Computed values

Q: What does SevenNet-l3i5 (machine-learned potential) give for tetragonal Y-Co-Pt compound Y2CoPt (space group P4/mmm, tetragonal)?
A: The ΔHf is -0.67 eV atom⁻¹.

Q: What does SevenNet-l3i5 (machine-learned potential) give for monoclinic Ga3Al2N3As2 (space group Cm, monoclinic)?
A: The bulk modulus B is 81 GPa.

Task: estimate the r2SCAN+rVV10 result for SnAsS3 (space group C2/m).
Answer: mass density 3.950 g/cm3, average nearest-neighbor distance 2.433 Å, a-axis lattice constant 13.98 Å, lattice constant b 3.707 Å, lattice parameter c 9.642 Å and cell angle beta (conventional cell) 102.8 degrees

Q: What does r2SCAN meta-GGA give for tetragonal Na5FCl4 (space group I4/mmm, tetragonal)?
A: The mass density is 2.084 g/cm3, the average nearest-neighbor distance is 2.563 Å, the a-axis lattice constant is 9.036 Å, the lattice parameter c is 5.381 Å and the d_avg (Na site to first-shell neighbours) is 2.676 Å.

Task: estimate the r2SCAN+D3(BJ) result for orthorhombic NbMoWReSe8 (space group Pmm2, orthorhombic).
Answer: a-axis lattice constant 3.362 Å, lattice constant b 12.66 Å, lattice parameter c 5.784 Å, mass density 8.028 g/cm3, average nearest-neighbor distance 2.524 Å and minimum first-shell distance around Se 2.500 Å

Q: What does r2SCAN meta-GGA give for monoclinic tin mercury zinc selenide SnHg2Zn3Se6 (space group C2, monoclinic) (remark: doubtful: it includes the strain energy of another functional's geometry)?
A: The ΔHf is -0.38 eV atom⁻¹.

Task: estimate the rev-vdW-DF2 result for trigonal Mg2In2S3Te2 (space group P-3m1, trigonal).
Answer: bulk modulus B 32 GPa

Q: What does r2SCAN meta-GGA give for monoclinic yttrium chromium silicide Y2Cr2Si3 (space group C2/m, monoclinic)?
A: The mass density is 4.564 g/cm3, the average nearest-neighbor distance is 2.519 Å, the a-axis lattice constant is 9.597 Å, the lattice constant b is 4.040 Å, the lattice parameter c is 7.683 Å and the cell angle beta (conventional cell) is 116.6 degrees.

Q: What does DFT (PBEsol) give for hcp In (space group P6_3/mmc, hexagonal)?
A: The calculated VBM–CBM gap is 0.00 eV.
Experimentally, In (I4/mmm) has a band gap of 0 eV (a metal, no gap).

Task: estimate the HSE06 hybrid DFT result for rhombohedral magnesium iridium fluoride MgIrF6 (space group R-3, rhombohedral).
Answer: cell volume per atom 13.3 Å³/atom

Q: What does DFT-LDA give for KTlI2 (space group R-3m)?
A: The arithmetic mean of the Voigt and Reuss shear moduli is 7.29 GPa, the VRH-averaged elastic modulus E is 19.46 GPa, the single-crystal elastic constant C11 is 29.39 GPa, the single-crystal elastic constant C12 is 10.70 GPa and the single-crystal elastic constant C13 is 18.27 GPa.

Task: estimate the r2SCAN+D4 result for triclinic K2SrZn2Se3S (space group P1, triclinic) (P1 order with 44% unlike pairs).
Answer: calculated VBM–CBM gap 2.17 eV

Q: What does DFT (PBEsol) give for Co5PbGe (space group P4/mmm)?
A: The lowest ω_opt(Γ) (< 0 if imaginary) is 60.71 1/cm.

Task: estimate the SCAN+rVV10 result for B4As3P (space group P-43m).
Answer: cell volume per atom 13.1 Å³/atom

Q: What does r2SCAN meta-GGA give for monoclinic cerium iron carbide CeFeC2 (space group Cc, monoclinic)?
A: The a-axis lattice constant is 5.277 Å, the lattice constant b is 5.282 Å, the lattice parameter c is 7.329 Å, the mass density is 7.278 g/cm3, the average nearest-neighbor distance is 1.839 Å and the cell angle beta (conventional cell) is 100.6 degrees.

Q: What does DFT (PBEsol) give for CaAl2S4 (space group I422) (remark: without LO-TO splitting)?
A: The ω_max(Γ) is 508 1/cm.